Simulation summary

Formula & Symmetry & Case & Theory & Remark & Maximum zone-center phonon frequency (no LO-TO splitting) [1/cm] & observed \\
\hline
KSnAs & P6$_3$mc & - & PBEsol & without LO-TO splitting & 216 & - \\
B1 ScAs & - & under 15 GPa & LDA & without LO-TO splitting & 318 & - \\
Al$_2$Ti & Immm & - & PBEsol & without LO-TO splitting & 318 & - \\
LiGaAs & P6$_3$/mmc & - & PET-OMAD-S (machine-learned potential) & without LO-TO splitting & 380 & - \\
alpha-Sn & Fd-3m & +0.5% biaxial strain in the (001) plane & PET-OMAD-S (machine-learned potential) & without LO-TO splitting & 182 & Sn (alpha (diamond cubic), Fd-3m): highest zone-centre phonon 196.7 cm⁻¹ (film, 300 K, Raman mapping) \\
In$_3$STe$_2$ & P$\bar{3}$m1 & - & PBEsol & without LO-TO splitting & 145 & - \\
ordered Mg$_{0.5}$Zn$_{0.5}$O & R$\bar{3}$m & +0.8% strain applied along the [1$\bar{1}$00] axis & PET-OMAD-S (machine-learned potential) & without LO-TO splitting & 532 & - \\
D022 NbAl$_3$ & - & +1% strain applied along the [110] axis & PET-MAD-S 1.6 (machine-learned potential) & without LO-TO splitting & 349 & - \\